{"compound": "Ba2N (dibarium nitride)", "space_group": "R-3m, rhombohedral", "method": "MACE-MPA-0 (machine-learned potential)", "formation energy [eV atom⁻¹]": -0.43}
{"compound": "Al2Ga4In6As9N3", "space_group": "P3m1, trigonal", "method": "LDA", "average DOS within approximately ±0.4 eV of the Fermi level [states/eV per atom]": 0.108}
{"compound": "Eu4Se3S", "space_group": "Pm-3m", "method": "GGA-PBEsol", "theoretical density [g/cm^3]": 7.074, "mean NN distance [Å]": 2.952, "lattice constant a [Å]": 5.904, "mean interatomic distance between sulfur and its 6 nearest neighbouring atoms [Å]": 2.952, "mean interatomic distance between selenium and its 6 nearest neighbouring atoms [Å]": 2.952}
{"compound": "AgAlS2 (silver aluminum sulfide)", "space_group": "P3m1, trigonal", "system": "(11-20) facet, film thickness 12.2 Å", "method": "GGA-PBEsol", "ionization energy [eV]": 5.81}
{"compound": "TiCo", "system": "slab cut parallel to the (110) plane, ~8 Å thick", "method": "GGA-PBEsol", "vacuum work function [eV]": 4.16}
{"compound": "SnWS3Se", "space_group": "P3m1", "system": "Bi substituting for Se, under -1% of biaxial strain in the (0001) plane, 1 in 4", "method": "GGA-PBEsol", "remark": "doubtful: it includes the strain energy of another functional's geometry", "substitution energy [eV]": 2.09}
{"compound": "Hf2GeN2O3", "space_group": "Cmc21, orthorhombic", "method": "GGA-PBEsol", "remark": "doubtful", "direction-averaged hole mass mh (harmonic mean) [m0]": 2.203}
{"compound": "HfZrTaSe6", "space_group": "P312", "method": "LDA", "average DOS within approximately ±0.2 eV of the Fermi level [states/eV per atom]": 0.379}
{"compound": "Nb2Ba4O9", "space_group": "P63/m, hexagonal", "system": "Ti substituting for Nb, on 1 of 4 sublattice sites", "method": "GGA-PBEsol", "lattice constant a [Å]": 6.042, "cell parameter along the c axis [Å]": 16.52, "average of the 3 shortest interatomic distances from the doping site [Å]": 1.842, "volume change per atom [%]": -0.893}
{"compound": "Heusler AlCu2Zr", "space_group": "Fm-3m, cubic", "system": "(110) facet, film thickness 4.4 Å", "method": "GGA-PBEsol", "surface energy γ [J/m^2]": 1.90}
{"compound": "SnZrSe4", "space_group": "Imma, orthorhombic", "method": "GGA-PBE", "formation energy [eV atom⁻¹]": -0.78}
{"compound": "Si4CGe3", "space_group": "Cm, monoclinic", "system": "neutral missing Si atom (site 1 of 4), 32-atom simulation cell, with respect to the elemental phases", "method": "PET-OMat-S (machine-learned potential)", "formation energy [eV]": 1.36}
{"compound": "ordered In0.5Al0.5As0.5Sb0.5", "space_group": "P3m1, trigonal", "method": "SevenNet-0 (machine-learned potential)", "volume [A^3/atom]": 29.4}
{"compound": "SiC (silicon carbide)", "space_group": "P-6m2, hexagonal", "system": "(11-20) facet, film thickness 7.7 Å", "method": "GGA-PBEsol", "ionization energy [eV]": 5.27, "lab value": "SiC (cubic, F-43m): ionisation energy = 7 eV (photoemission threshold)"}
{"compound": "ZrSSe", "space_group": "P3m1, trigonal", "system": "2D sheet, number of layers: 4", "method": "HSE06@PBE", "remark": "doubtful", "ionization energy [eV]": 6.11}
{"compound": "FeB-type titanium monosilicide", "system": "(001) facet, film thickness 7.4 Å", "method": "rev-vdW-DF2", "remark": "doubtful: it includes the strain energy of another functional's geometry", "surface energy γ [J/m^2]": 2.69}
{"compound": "ordered Sb2Se1.5Te1.5", "space_group": "C2/m, monoclinic", "system": "(010) facet, film thickness 4.1 Å", "method": "GGA-PBEsol", "CBM depth below vacuum [eV]": 3.75}
{"compound": "Mg2Pb (magnesium plumbide)", "space_group": "P-3m1, trigonal", "method": "GGA-PBEsol", "volume [A^3/atom]": 24.9, "lab value": "Mg2Pb (Fm-3m): volume = 26.62 Å³/atom (diffraction)"}
{"compound": "Nb2TaBaO6", "space_group": "Amm2, orthorhombic", "system": "neutral missing O atom (next to 2 Nb and 2 Ta), 30-atom simulation cell, with respect to the elemental phases", "method": "MACE-MPA-0 (machine-learned potential)", "formation energy [eV]": 4.75}
{"compound": "Mo2Ti2CN", "space_group": "I-4m2, tetragonal", "system": "neutral missing Mo atom, 30-atom simulation cell, with respect to the elemental phases", "method": "GGA-PBEsol", "formation energy [eV]": 2.60}
{"compound": "PbGe2", "space_group": "P-6m2, hexagonal", "method": "GGA-PBE", "calculated band gap [eV]": 0.00}
{"compound": "SnGe2", "space_group": "P3m1", "method": "optB86b-vdW", "average DOS within approximately ±0.4 eV of the Fermi level [states/eV per atom]": 0.103}
{"compound": "GeTiO4", "space_group": "Pmmm, orthorhombic", "method": "GGA-PBEsol", "volume [A^3/atom]": 9.9}
{"compound": "Ta3Nb", "space_group": "Fm-3m", "system": "neutral Ta-on-Nb antisite, 32-atom cell", "method": "LDA", "average DOS within approximately ±0.4 eV of the Fermi level [states/eV per atom]": 1.277}
{"compound": "K2Te", "space_group": "Fm-3m", "system": "(111) surface, 19.0 Å film", "method": "GGA-PBEsol", "ionization energy [eV]": 3.54}
{"compound": "ordered Cd0.4Zn0.6S", "space_group": "R3m, rhombohedral", "method": "GGA-PBE", "volume [A^3/atom]": 22.5}
{"compound": "ordered MgSi0.25Ge0.75N2", "space_group": "P1, triclinic", "method": "LDA", "ΔE_mix vs. Pna21 MgGeN2 and Pna21 MgSiN2 [meV/atom]": 3.155}
{"compound": "Mg3SSeTe", "space_group": "P3m1, trigonal", "system": "(11-20) facet, film thickness 10.6 Å", "method": "HSE06@PBE", "calculated band gap [eV]": 2.94}
{"compound": "NiPtCo", "space_group": "P3m1, trigonal", "system": "(11-20) facet, film thickness 6.6 Å", "method": "GGA-PBEsol", "mean NN distance [Å]": 2.397, "distance between the top and bottom atomic planes of the slab [Å]": 5.303, "minimum distance between any two atoms [Å]": 2.316}
{"compound": "Ge3Si11", "space_group": "Cm, monoclinic", "system": "neutral missing Ge atom (site 3 of 3), supercell size: 56 atoms", "method": "r²SCAN", "average outward movement of the atoms coordinating the defect site [Å]": -0.301, "maximum host-atom displacement [Å]": 0.435}
{"compound": "NiAs-type MoN", "space_group": "P63/mmc", "method": "GGA-PBEsol", "average DOS within approximately ±0.2 eV of the Fermi level [states/eV per atom]": 0.784, "avg. Fermi velocity vF [10⁵ m/s]": 3.734}
{"compound": "YAl2Si2", "space_group": "P-3m1", "method": "GGA-PBEsol", "lattice constant a [Å]": 4.176, "cell parameter along the c axis [Å]": 6.494, "theoretical density [g/cm^3]": 3.369, "mean NN distance [Å]": 2.581, "minimum distance between any two atoms [Å]": 2.493, "lab value": "a = 4.195, c = 6.581 Å (diffraction)"}